* Hg3S2Cl2 (C222): r²SCAN volume 28 Å³/atom; vs observed: Hg3S2Cl2 (I213): volume = 25.52 Å³/atom (diffraction)
* MgMn3Fe8O16 (Pm): r²SCAN+U formation energy -1.9 eV/atom
* Au2GaAl (P21/m): r²SCAN bulk modulus 110 GPa
* KNaCd2H6 (R32): r²SCAN density 3.74 g/cm³, energy above competing phases 103 meV/atom, cohesive energy 1.85 eV/atom, states at Fermi level 0.05 per eV per atom
* LaAc3Fe4O12 (Pm): PBE+U calculated band gap 2.1 eV
* thortveitite-type zinc pyrovanadate: r²SCAN density 4.30 g/cm³, energy above competing phases 23 meV/atom, cohesive energy 5.15 eV/atom
* LaMoN3 (Cmc2_1): r²SCAN+D4 volume 13 Å³/atom
* SrNb2O6 (Pmm2): r²SCAN calculated band gap 2.2 eV; vs observed: SrNb2O6 (P21/c): band gap = 4.18 eV (powder, UV-vis diffuse reflectance absorption edge)
* Be2B2O5 (Cmc21): r²SCAN volume 7 Å³/atom
* NiTiCl6 (R-3): r²SCAN+U net magnetic moment 0.0 μB/atom
* SiO2 (Aea2): PBE net magnetic moment 0.0 μB/atom
* RbTiCuAs2 (I-4m2): r²SCAN density 4.77 g/cm³, energy above competing phases -106 meV/atom, cohesive energy 3.77 eV/atom
* LiPd2Cd (Fm-3m): r²SCAN formation energy -0.5 eV/atom
* CrVO3 (R3c): r²SCAN formation energy -2.5 eV/atom
* Ag3Co2F7 (C2/m): r²SCAN+U net magnetic moment 0.0 μB/atom
* BaWSiN4 (I-4): PBE volume 18 Å³/atom